Calculated properties

We ran DFT-HSE06 on CrTi₂SiC₄ [#156] and found that its maximum spin magnetic moment on a single atom is 2.083 μ_B.

We ran LAK on LiLa₂RuO₆ [#12] (remark: not the ground state) and found that its maximum spin magnetic moment on a single atom is 2.155 μ_B. Measurements on LiLa2RuO6 (P21/c) find an ordered moment of 2.2 μB (powder, for Ru, neutron diffraction).

When Sr3Mg2CoO6 [C2] is calculated with SCAN+rVV10, the maximum spin magnetic moment on a single atom is 2.551 μ_B.

When rhombohedral bismuth ferrite (-1.5% axial strain along [0001] at fixed cross-section) is calculated with PBEsol+SOC, the maximum spin magnetic moment on a single atom is 3.628 μ_B and the maximum on-site orbital magnetic moment (absolute value) is 0.025 μ_B. As measured, unstrained BiFeO3 (R3c) has an ordered moment of 3.75 μB (for Fe).

When MnCr₂Se₄ [#2] (biaxially strained by -3% in the (001) plane, cell otherwise fixed) is calculated with SCAN+rVV10, the maximum spin magnetic moment on a single atom is 4.115 μ_B.

When Ba2LaRuO6 [P-1] (+1% biaxial strain in the (100) plane) is calculated with DFT-HSE06 (remark: not the ground state), the maximum spin magnetic moment on a single atom is 1.892 μ_B, the E_strained − E_unstrained is 1.718 meV/atom and the average in-plane normal stress (+ tensile, − compressive) is 1.785 GPa. Measurements on unstrained Ba2LaRuO6 (P-1) find an ordered moment of 1.96 μB (powder, for Ru, neutron diffraction).

When Nd₃SiN [#221] is calculated with DFT-PBEsol, the maximum spin magnetic moment on a single atom is 3.166 μ_B, the Poisson's ratio (Hill) is 0.252, the longitudinal sound speed in the polycrystalline material is 4.274 km/s, the transverse acoustic velocity v_T in polycrystalline form is 2.462 km/s and the elastic Debye temperature θ_D is 292.4 K.

We ran LDA+U on CuGeF₆ [#2] and found that its maximum spin magnetic moment on a single atom is 0.820 μ_B.

We ran DFT-HSE06 on NiGa2S4 [C2/m] and found that its maximum spin magnetic moment on a single atom is 1.559 μ_B.

We ran DFT-HSE06 on Co2CrS4 [P-42m] (remark: doubtful) and found that its maximum spin magnetic moment on a single atom is 2.275 μ_B.

When SrInFeF₆ [#156] is calculated with DFT-PBEsol, the maximum spin magnetic moment on a single atom is 3.969 μ_B.

We ran PBEsol+U on CeIrSi₃ [#107] (remark: doubtful) and found that its maximum spin magnetic moment on a single atom is 0.165 μ_B.